We ran r²SCAN on Co3Pd4 [C2/m] (remark: 63% if the elements aren't told apart) and found that its percentage area of the main crystallographic form in the equilibrium habit is 36 %.
We ran r²SCAN on Pd3Sb [Pmma] and found that its modulus of rigidity (G) is 25 GPa and its elastic modulus is 70 GPa.
We ran r2SCAN+rVV10 on Ni3S4 [Fd-3m] and found that its calculated band gap Eg is 0.00 eV.
We ran r2SCAN+rVV10 on ScInS3 [P-1] and found that its bulk modulus B0 is 38 GPa.
We ran r2SCAN+rVV10 on Ca3Sn2O7 [Cmc21] and found that its ρ is 5.03 g/cm³, its E_hull (compound itself excluded from the hull) is 27 meV atom⁻¹ and its energy of cohesion is 5.48 eV per atom.
We ran r²SCAN on the Mg3Pd3Au2(111) surface [Pmmm] and found that its E_vac − EF is 4.14 eV.
When BiO(NO3) [Aem2] is calculated with r2SCAN+rVV10, the cell volume per atom is 13.1 Å³/atom.
We ran HSE06+D3 on Sc4C3 [I-43d] and found that its formation energy from the elements is -0.71 eV per atom.
When the Hf4BN2(0001) surface [R-3m] is calculated with r²SCAN, the r²SCAN adsorption energy E_ads of molecularly adsorbed CO is -3.64 eV.
When copper cadmium germanium sulfide [Pc] is calculated with HSE06, the calculated direct gap Eg^dir is 1.70 eV and the calculated band gap with SOC is 1.70 eV. Experiment gives Cu2CdGeS4 (orthorhombic wurtzite-like, Pmn21) a band gap of 2.05 eV (quoted from earlier experiment). Experiment gives Cu2CdGeS4 (orthorhombic, Pmn21) a band gap of 2.05 eV.
We ran r²SCAN on Li5NbO5 [C2/c] and found that its cell volume per atom is 10.3 Å³/atom.
When Cs3TiTe3 [C2/m] is calculated with r2SCAN+rVV10, the bulk modulus B0 is 13 GPa.
When the (110) surface of MgNi2Sb [Fm-3m] (no spin) is calculated with r2SCAN+rVV10, the surface formation energy is 1.07 J/m².
When the ThCo2Ge2(103) surface [I4/mmm] is calculated with the study of adsorption in BEEF-vdW (on RPBE's structures), the standard deviation of the oxygen adsorption energy over the BEEF-vdW ensemble is 0.40 eV.
We ran r²SCAN on CaCu6Ge2 [P4/mmm] and found that its ρ is 7.10 g/cm³, its E_hull (compound itself excluded from the hull) is 48 meV atom⁻¹, its energy of cohesion is 3.87 eV per atom and its electronic density of states at the Fermi level N(EF) is 0.28 per eV per atom.
We ran r2SCAN+rVV10 on YBi3O6 [R-3] and found that its modulus of rigidity (G) is 33 GPa and its elastic modulus is 83 GPa.
When MgSb2O4 [P42/mbc] is calculated with r²SCAN, the E_f(V_O) at the surface is 3.46 eV.
When ThOs2SiC [Cmcm] is calculated with r2SCAN+rVV10, the ρ is 13.69 g/cm³, the E_hull (compound itself excluded from the hull) is -47 meV atom⁻¹, the energy of cohesion is 7.79 eV per atom and the electronic density of states at the Fermi level N(EF) is 0.34 per eV per atom.
When the (110) surface of RbPaO3 [Pm-3m] (slab: large) is calculated with PET-MAD, on a structure that it relaxed and DFT didn't, the CO adsorption energy from relaxation with a machine-learned potential is -0.49 eV.
When BaBi2O6 [P-31m] is calculated with r2SCAN+rVV10, the formation energy from the elements is -1.55 eV per atom.
We ran r²SCAN on La7LuNb24O72 [P1] (non-spin-polarized) and found that its calculated band gap Eg is 2.40 eV.
When Ra7Mn6O19 [C2/m] is calculated with r²SCAN, the modulus of rigidity (G) is 57 GPa and the elastic modulus is 146 GPa.
We ran HSE06 on ReSi17N24 [Pm] and found that its calculated band gap Eg is 1.94 eV.
We ran r²SCAN on the V2RuOs(110) surface [Fm-3m] and found that its surface formation energy is 2.75 J/m².